Compound & Space group & System & Method & Result & experiment \\
\hline
matlockite (lead chlorofluoride) & P4/nmm & - & r2SCAN+rVV10 & formation energy -2.09 eV/atom & formation enthalpy -534.7 kJ/mol (298 K) \\
Zn$_2$SrSb$_2$ & P$\bar{3}$m1 & - & HSE06 with spin-orbit coupling & theoretical band gap 0.12 eV & band gap 0.27 eV (polycrystal, thermal gap from the Seebeck maximum) \\
Ni$_3$Cu$_3$Li$_4$Te$_2$O$_{16}$ & Cm & V$_\text{O}^{×}$, oxygen chemical potential at its upper limit & r2SCAN meta-GGA & formation energy 1.65 eV & - \\
Co$_4$ZrHfB$_4$ & P4/mmm & - & r2SCAN meta-GGA & bulk modulus 252 GPa & - \\
calcium thioaluminate (CaAl$_2$S$_4$) & Imma & - & a fit to the RPA's screening (on r2SCAN's bands) & inverse range of the screening 1.27 Å⁻¹ & - \\
Na$_2$CsF$_3$ & Immm & - & r2SCAN+rVV10 & density 3.86 g/cm³; energy above competing phases 29 meV/atom; cohesive energy 3.88 eV/atom & - \\
tetradymite (Bi2Te2S) & R-3m & scheme: MBD-FI, parts: layers & HSE06+TS (on r2SCAN+rVV10's structures) & exfoliation energy in HSE06+TS 15.6 meV/Å² & - \\
CaGeSe$_2$ & Pm & - & r2SCAN+rVV10 & formation energy -1.25 eV/atom & - \\
palladium selenate (PdSeO$_4$) & C2/c & - & r2SCAN+rVV10 & magnetic moment 0.00 μB/atom & - \\
monoclinic MoGd$_2$O$_6$ & - & ion: Cu, by: interstitial, directions: 1 & r2SCAN+U (on a learned potential's structures, which DFT didn't relax again where its forces were small, with any size correction from that potential's own relaxations) & migration barrier for interstitial Cu along the easiest path 0.989 eV & - \\
Al$_{16}$Sr$_7$GeSi$_{16}$O$_{64}$ & P1 & - & DFT (PBEsol) & density 3.05 g/cm³; energy above competing phases 23 meV/atom & - \\
MgCaSrTeO$_6$ & Pc & (011) surface & r2SCAN meta-GGA & surface energy 1.39 J/m2 & - \\
AlCoMn & I4mm & - & r2SCAN meta-GGA & magnetic moment 1.67 μB/atom & - \\
bilayer calcium ruthenate (Ca$_3$Ru$_2$O$_7$) & I4/mmm & - & r2SCAN meta-GGA & theoretical band gap 0.00 eV & - \\
Mg4In & I4/m & - & r2SCAN meta-GGA & bulk modulus 43 GPa & - \\
KHo$_{2}$CuSe$_{4}$ & Cmcm, No. 63 & - & r2SCAN meta-GGA & bulk modulus 50 GPa & - \\